Simulation summary

## InSe, atomically thin sheet
r2SCAN+SOC results
reciprocal of the direction-averaged inverse hole effective mass: 5.343 mₑ

## InAlO3 (space group P63/mmc), under 6 GPa
PBE results
remark: without LO-TO splitting
maximum zone-center phonon frequency (no LO-TO splitting): 773 cm^-1

## MgZnW2O8 (space group P2), +1% (001) biaxial strain
PET-OMAD-S (machine-learned potential) results
elastic strain energy: 1.539 meV per atom
⟨σ∥⟩ (tension positive): 2.201 GPa

## LiNbO3-type MgTiO3 (space group R3c)
SCAN results
remark: doubtful: it includes the strain energy of another functional's geometry
E_form: -3.32 eV atom⁻¹
measured: MgTiO3 (R-3): formation enthalpy -1570 kJ/mol, or -3.26 eV/atom (298 K, Kubaschewski's thermochemical tables)